crystal	symmetry	system	functional	remark	result	experimental value
Pb2MnTeO6	Fm-3m	in the unit cell of Ba2MnTeO6	HSE12	-	net magnetic moment 0.50 μB/atom	-
Mg3CdZn4S8	P3m1	-	PET-OMAD-S (machine-learned potential)	-	formation energy -1.01 eV/atom	-
ZrNbSiC	P-6m2	in the unit cell of ZrNbAlC	PBEsol+DMFT	-	largest lasting moment of a d shell in the paramagnet 0.099 μB; largest instantaneous moment of a d shell 1.698 μB; mass enhancement of the quasiparticles 1.050	-
ZrAu2In	Pmmm	-	r²SCAN+SOC	doubtful	mean Fermi velocity 6.251 10⁵ m/s	-
HfNbRuZn	I4/mmm	shear strain of +1.12% between the [001] and [110] directions	PBEsol	-	density of states within about 0.2 eV of the Fermi level 0.737 states/eV per atom; energy relative to the unstrained cell 0.387 meV/atom; shear stress 0.687 GPa	-
LaPd2Al3	P6/mmm	-	r2SCAN	-	lattice constant a 5.495 Å; lattice constant c 4.258 Å; density 6.453 g/cm³; mean distance to the nearest neighbour 2.741 Å	a = 5.508, c = 4.227 Å (diffraction)
AcInSe2	P2_1/m	-	MACE-MPA-0+D3(BJ) (machine-learned potential)	-	shear modulus (Hill average) 25.65 GPa; Young's modulus (Hill average) 66.67 GPa; transverse speed of sound in a polycrystal 1.853 km/s; elastic Debye temperature 203.4 K	-
PdNi2Ga	P4/mmm	-	MS-PBEl	-	density of states within about 0.2 eV of the Fermi level 0.513 states/eV per atom; mean Fermi velocity 3.289 10⁵ m/s; spin polarisation near the Fermi level -59.60 %; largest spin moment on one atom 0.498 μB	-
Mg3HgS4	Cmmm	-	PBEsol+D3(BJ)	doubtful	hole mass (harmonic mean over directions) 0.460 m_e	-
Ta2NbRu6Pt3	C2/m	pressure: 8 GPa	TM	-	density of states within about 0.4 eV of the Fermi level 0.686 states/eV per atom	-
rhodium aluminide	P4/mmm	-	SOGGA	-	density of states within about 0.4 eV of the Fermi level 0.344 states/eV per atom; highest zone-centre vibration of the computed cell 348.8 cm⁻¹	-
NaIrF6	R-3	-	r2SCAN	doubtful: two programs disagree under PBEsol	volume 14.4 Å³/atom	-
TiNi2B2	I4/mmm	-	LDA	doubtful: it includes the strain energy of another functional's geometry	formation energy -0.69 eV/atom	-
Hg3STe2	Cc	-	Stillinger-Weber (force field)	-	shear modulus (Hill average) 16.30 GPa; Young's modulus (Hill average) 44.01 GPa; highest zone-centre vibration of the computed cell 331.0 cm⁻¹; Poisson's ratio (Hill average) 0.350; longitudinal speed of sound in a polycrystal 2.959 km/s; transverse speed of sound in a polycrystal 1.422 km/s	-
Cs2AuAs	Cmcm	pressure: 2 GPa	rSCAN	-	volume 33.8 Å³/atom	-
tetragonal hafnium oxide	-	pressure: 5 GPa	HSE06	-	calculated band gap 6.38 eV	HfO2 (phase not stated) at ambient pressure: band gap 5.65 eV (300 K)
aluminum nitride	R3m	-	HSE06	doubtful: it includes the strain energy of another functional's geometry	formation energy -1.54 eV/atom	AlN (P63mc): formation enthalpy -76.1 kcal/mol, or -1.65 eV/atom (298 K, dissociation pressure)
Sc4Au3In	R-3m	under biaxial strain of +1% in the (10-10) plane	PBEsol	-	lowest optical phonon at the zone centre (negative if imaginary) 19.29 cm⁻¹	-
Mg4IrCu	I422	at 7.5 GPa	PBEsol	-	volume 16.4 Å³/atom	-
Mg2HgZnSe4	I-42m	-	LDA	-	elastic Debye temperature 194.5 K	-
YTlSe2	P63/mmc	-	PET-OMAD-S (machine-learned potential)	-	lowest optical phonon at the zone centre (negative if imaginary) 34.03 cm⁻¹; mean lattice thermal conductivity at 300 K 1.436 W/(m K); lattice thermal conductivity across the c axis at 300 K 1.610 W/(m K); lattice thermal conductivity along the c axis at 300 K 1.087 W/(m K); mean lattice thermal conductivity at 300 K with a single isotope of each element 1.439 W/(m K)	-
CoCuAl2	P4/mmm	-	PBEsol	-	elastic Debye temperature 496.9 K	-
Na2PtSe2	Cmc2_1	uniaxially strained by +2.4% along [010]	HSE06	-	lowest optical phonon at the zone centre (negative if imaginary) 19.26 cm⁻¹	-
ScPt2Zn2Ga2	R-3m	-	PET-MAD-S 1.6 (machine-learned potential)	-	bulk modulus 113 GPa	-
Al5N2AsSb2	R3m	-	HISS	doubtful: it relaxed to a cell whose proportions differ from the given one's by over 8%	volume 19.3 Å³/atom	-
InAlPAs	R3m	-	DD-PBE0	-	calculated band gap 1.75 eV	-
Sr2CN2F2	P-3m1	+1% uniaxial strain along [1-100]	optPBE-vdW	without LO-TO splitting	highest zone-center phonon frequency 2070 cm-1	-
Cs2KOBr	P4/mmm	-	HSE06	-	calculated band gap 1.53 eV	-
BaMg2As2O8	R-3	-	LDA	-	mean electronic relative permittivity 3.164; long-wavelength refractive index (mean over directions) 1.779; birefringence (extraordinary less ordinary index) -0.017	-
Zr6AlGa2N3	C2/m	-	LDA	doubtful: it includes the strain energy of another functional's geometry	energy of mixing from Zr2GaN and Zr2AlN in the R-3m structure 3.095 meV/atom	-
Ag2SiS3	Cc	-	AM05	-	volume 20.9 Å³/atom	-
ZrRhNiCu	Pmmm	[001] axis strained by +4.5%, remaining dimensions unchanged	HSE06	-	calculated band gap 0.00 eV	-